With GGA-PBEsol, we obtain for AgF6PdRb2 (space group No. 139) (-3% axial strain in the [001] direction) (remark: doubtful) a shortest distance from Ag to its first shell of neighbours of 2.198 Å and a longest distance from Ag to its first shell of neighbours of 2.276 Å. Calculations on AsIn2P (space group No. 115) with GGA-PBEsol yield a lattice constant a of 4.223 Å, a lattice constant c of 5.969 Å, a density of 5.233 g/cm³, a mean distance to the nearest neighbour of 2.572 Å, a shortest distance from P to its first shell of neighbours of 2.558 Å and a longest distance from P to its first shell of neighbours of 2.558 Å. With vdW-DF2, we obtain for O4TiW (space group No. 187) (remark: doubtful) a density of states within about 0.2 eV of the Fermi level of 0.153 states/eV per atom. With rev-vdW-DF2, we obtain for SnCd3Se2Te2 (space group P4mm) (+1% biaxial strain in the (001) plane) a volume of 27.0 Å³/atom. With MACE-MPA-0 (machine-learned potential), we obtain for FInMnO5Sr2 (space group No. 47) (remark: not the ground state; without LO-TO splitting) a top optical phonon of 757 cm-1. With LDA, we obtain for Cd2HgSTe2 (space group Imm2) (+0.8% uniaxial strain along [001]) a volume of 30.4 Å³/atom. With GGA-PBEsol, we obtain for MnNi6Pt (space group No. 225) (+1.5% axial strain in the [001] direction) (remark: doubtful) a spin polarisation near the Fermi level of -47.29 %. Calculations on BiPPbZn2 (space group No. 99) with SCAN yield a volume of 25.2 Å³/atom. With GGA-PBEsol, we obtain for CGe2Si2Ta (space group No. 156) (remark: doubtful: it includes the strain energy of another functional's geometry) an energy of formation of 0.32 eV/atom. Calculations on Fe2Ni2PdPt3 (space group No. 65) with SevenNet-0 (machine-learned potential) yield a lowest optical phonon at the zone centre (negative if imaginary) of 43.50 cm⁻¹. Measurements on SiO2 (P42/mnm) find an optical gap of 8.75 eV (single crystal, 290 K, optical absorption threshold). With HSE, we obtain for SiO2 (space group P6222) a calculated smallest direct gap of 7.472 eV. Calculations on Al2InP3 (space group No. 156) (6 GPa) with GW (G0W0@LDA) yield a calculated smallest direct gap of 2.749 eV. With GGA-PBE, we obtain for InZnSiN3 (space group Cc) (+1.2% biaxial strain in the (001) plane) a calculated smallest direct gap of 1.873 eV. With GGA-PBEsol, we obtain for Hf2ZrO6 (space group Immm) (at 3 GPa) a volume of 10.5 Å³/atom. With PET-MAD-S 1.6 (machine-learned potential), we obtain for Cu3Zn2 (space group No. 166) a shear modulus (Hill average) of 22.54 GPa, a Young's modulus (Hill average) of 63.30 GPa, an elastic constant C11 of 175.2 GPa, an elastic constant C12 of 89.73 GPa, an elastic constant C13 of 70.94 GPa and an elastic constant C33 of 178.0 GPa. With GGA-PBEsol, we obtain for AsIn5N2P2 (space group No. 119) ((001) biaxial strain, ε = +2%) a strain normal to the (001) plane of -2.676 %.